First-principles data

[DFT (PBEsol)] MnS2(001) (#227), 4.7 Å thick film: work function = 5.46 eV
[DFT (PBE)] half-Heusler FeSbTa(110) (#216), 14.7 Å thick film (remark: doubtful): calculated band gap = 0.00 eV [lab value: bulk FeSbTa (F-43m): band gap = 0.53 eV (room-temperature FTIR reflectance)]
[DFT (PBE)] TiAgAl2 (P4/mmm), (110) surface, 10.2 Å film: work function = 4.28 eV
[DFT (LDA)] AlGaPAs (Pmc21): formation energy = -0.43 eV/atom
[DFT (PBEsol)] beta-F2Sn(001) (#19), 16.5 Å thick film (remark: doubtful: the cells may differ in a second way, such as a distortion that only some of them made, so their differences needn't come from the stated change): electron affinity = 2.34 eV
[DFT (r2SCAN)] ordered Sc0.75Al0.25N (#221): calculated band gap = 0.81 eV
[rev-vdW-DF2] ordered Sn0.5Ge0.5Se0.5Te0.5 (#6), free-standing 2D crystal, 3-layer stack (remark: doubtful): electron affinity = 3.57 eV
[PET-OMat-S (machine-learned potential)] Te8WZr(100) (#89), 13.0 Å thick film: surface energy = 0.06 J/m2
[hybrid DFT (HSE06)] zinc blende BP: calculated smallest direct gap = 4.372 eV [lab value: BP (F-43m): smallest direct gap = 4.25 eV (film, photo- and electroreflectance)]
[DFT (PBE)] ordered PtSSe0.5Te0.5 (#6), Bi_Te defect, site fraction 1/8 (remark: doubtful: the average over energy may be far from the value at the Fermi level itself, and can even change the other way): density of states within about 0.4 eV of the Fermi level = 0.231 states/eV per atom
[DFT (PBEsol)] RhPt (R-3m): lattice constant a = 2.725 Å, lattice constant c = 13.31 Å, density = 17.34 g/cm³, mean distance to the nearest neighbour = 2.720 Å, shortest distance between two atoms = 2.720 Å
[DFT (LDA)] tetragonal O3SrTi (#140) (remark: doubtful): static dielectric constant = 310.2 [lab value: static permittivity = 20000 (tetragonal perovskite, 4 K, low-temperature saturation value, quantum paraelectric)]
[optB86b-vdW] hcp Pd(0001) (#194), 6.8 Å thick film: calculated band gap = 0.00 eV [lab value: bulk Pd (Fm-3m): band gap = 0 eV (a metal, no gap)]
[PW91] Mg6CdZnO8 (P4/mmm), neutral Zn-on-Mg antisite (site 2 of 3), 32-atom cell, from the pure elements (remark: doubtful: it includes the strain energy of another functional's geometry): formation energy = 2.69 eV
[DFT (LDA)] ordered Mg0.5Cd0.5Cl2 (#13), free-standing 2D crystal, 1L nanosheet: electron affinity = 4.02 eV
[DFT (r2SCAN)] NiPdSi2(110) (#25), 4.6 Å thick film: surface energy = 0.88 J/m2
[DFT (r2SCAN)] LaNi2As2 (I4/mmm), (101) surface, 3.8 Å film: surface energy = 0.93 J/m2
[PBE+D3(BJ)] CdI2-type O2Pt, free-standing 2D crystal, 3-layer stack: cleavage energy = 0.49 J/m2
[DFT (PBEsol)] C2SiTa (#186), neutral Si_Ta defect, 32-site supercell: density of states within about 0.4 eV of the Fermi level = 0.325 states/eV per atom
[DFT (PBEsol)] ordered Mg0.5Zn0.5Te(11-20) (#156), 4.4 Å thick film: surface energy = 0.28 J/m2
[DFT (PBEsol)] Ni2Pt(010) (#11), 6.7 Å thick film: magnetic moment = 0.61 μB/atom
[DFT (PBEsol)] monoclinic HNaO, F_O defect, 12.5% F-doped, under +0.75% (010) epitaxial strain: calculated widest gap near the Fermi level = 1.466 eV, calculated gap between filled and empty levels = 0.988 eV
[DFT (PBE)] ordered Sb2S1.5Te1.5(010) (#12), 8.2 Å thick film: mean distance to the nearest neighbour = 2.588 Å, distance between the film's outermost nuclei = 9.171 Å, shortest distance between two atoms = 2.434 Å
[DFT (PBE)] GaAlN2 (P4/mmm), (110) surface, 4.1 Å film (remark: doubtful: it includes the strain energy of another functional's geometry): surface energy = 0.92 J/m2
[DFT (LDA)] ordered GeS0.5Se0.5 (#26): calculated band gap = 0.82 eV [lab value: GeS0.5Se0.5 (alloy, Pnma): band gap = 1.38 eV (polarised absorption and photoreflectance)]
[DFT (r2SCAN)] TiTa2Nb2N5 (I4/mmm), neutral Ta vacancy, 50-atom cell, from the pure elements (remark: doubtful: it includes the strain energy of another functional's geometry): formation energy = -0.98 eV
[PBE+D3(BJ)] AsI3 (#148): mean distance to the nearest neighbour = 2.836 Å, lattice constant a = 7.087 Å, mean distance from As to its 3 nearest neighbours = 2.836 Å [lab value: a = 7.19, c = 21.36 Å (trigonal, D0_5 type)]
[DFT (PBEsol)] K2O7Zn6 (#136): calculated band gap = 0.80 eV
[WC] L12 Al3Y, Ca_Y defect, 25% Ca doping: density of states within about 0.4 eV of the Fermi level = 0.318 states/eV per atom
[DFT (LDA)] ordered Ba0.75Ca0.25ZrO3 (#111): volume = 13.9 Å³/atom
[DFT (PBE)] FeNiSi2(100) (#4), 8.9 Å thick film (remark: doubtful): surface energy = 1.57 J/m2
[HSE06+D3(BJ)-ATM] orthorhombic LaO3Sc, neutral Vac_La defect, 40-site supercell: calculated widest gap near the Fermi level = 4.674 eV, calculated gap between filled and empty levels = 0.188 eV, net spin moment of the cell = 3 μB, largest spin moment on one atom = 0.615 μB [lab value: undoped LaO3Sc (Pnma): band gap = 6.0 eV (onset of optical conductivity)]